Ba4FeTaO8 (space group Cmmm) was studied in r2SCAN+U, where its computed least direct gap equals 2.25 eV.

Within hybrid DFT (HSE06), LiScS2 (space group R-3m) is found to have a computed least direct gap of 3.64 eV, a density of 2.71 g/cm³ and an energy above competing phases of -79 meV/atom.

Within hybrid DFT (HSE06), ZnInAsSe (space group R3m) is found to have a computed least direct gap of 0.98 eV.

Within hybrid DFT (HSE06), Li3ScBr6 (space group C2) is found to have a computed least direct gap of 4.74 eV, a computed band gap with spin-orbit coupling of 4.51 eV, a density of 3.44 g/cm³ and an energy above competing phases of 18 meV/atom.

Rb2Mn3O4 (space group C2/c) was studied in hybrid DFT (HSE06), where its computed least direct gap equals 2.32 eV.

zircon-type LuVO4 (space group I41/amd) was studied in hybrid DFT (HSE06), where its computed least direct gap equals 4.48 eV and its computed band gap with spin-orbit coupling equals 4.48 eV. In experiments on it, the band gap is 3.8 eV (single crystal).

Within hybrid DFT (HSE06), Ca4Ta2O9 (space group P-3c1) is found to have a computed least direct gap of 6.28 eV.

Within hybrid DFT (HSE06), InSbS3 (space group Pnma) is found to have a computed least direct gap of 2.27 eV.

Within optB88-vdW, Cu2SiSe3 (space group Cc) is found to have a computed least direct gap of 0.19 eV.

PbB2Se4 (space group I422) was studied in hybrid DFT (HSE06), where its computed least direct gap equals 2.66 eV, its density equals 5.79 g/cm³ and its energy above competing phases equals 36 meV/atom.

LaTiSbO6 (space group P312) was studied in hybrid DFT (HSE06), where its computed least direct gap equals 4.83 eV.

Cu2CdGeTe3Se (space group Cm) was studied in r2SCAN+rVV10, where its computed least direct gap equals 0.16 eV.

TaTe4I (space group P-1) was studied in hybrid DFT (HSE06), where its computed least direct gap equals 0.68 eV.

Cd2Sn2AsP3 (space group C2) was studied in hybrid DFT (HSE06), where its computed least direct gap equals 0.92 eV, its density equals 5.00 g/cm³ and its energy above competing phases equals 3 meV/atom.

Within hybrid DFT (HSE06), Mg2Pb2AsP3 (space group C2) is found to have a computed least direct gap of 0.93 eV.

Within r2SCANh, Ge3P4 (space group P-43m) is found to have a computed least direct gap of 0.90 eV, a computed band gap with spin-orbit coupling of 0.86 eV, a density of 3.99 g/cm³ and an energy above competing phases of 49 meV/atom.

Within hybrid DFT (HSE06), Al4C2SeS (space group I-4) is found to have a computed least direct gap of 2.29 eV.

Within hybrid DFT (HSE06), InSiS3 (space group P-31m) is found to have a computed least direct gap of 2.93 eV and a computed band gap with spin-orbit coupling of 2.11 eV.

VO (space group Pmmn) was studied in hybrid DFT (HSE06), where its computed least direct gap equals 3.59 eV.

SrTe3O8 (space group P42/m) was studied in hybrid DFT (HSE06), where its computed least direct gap equals 3.76 eV.

wurtzite InP (space group P63mc) was studied in hybrid DFT (HSE06), where its computed least direct gap equals 1.44 eV, its density equals 4.71 g/cm³ and its energy above competing phases equals -255 meV/atom. Measurements on InP (F-43m) find a density of 4.79 g/cm³ (300 K). Measurements on InP (P63mc) find a band gap of 1.42 eV (nanostructure, 300 K, photoluminescence).

Li2S (space group Fm-3m) was studied in HSE06+D3, where its computed least direct gap equals 5.84 eV, its density equals 1.81 g/cm³ and its energy above competing phases equals -816 meV/atom. When it is measured, the density is 1.66 g/cm³.

Within hybrid DFT (HSE06), ScInS3 (space group Cmc21) is found to have a computed least direct gap of 2.88 eV.

Within hybrid DFT (HSE06), Na2Se2O7 (space group P-1) is found to have a computed least direct gap of 5.27 eV and a computed band gap with spin-orbit coupling of 5.17 eV.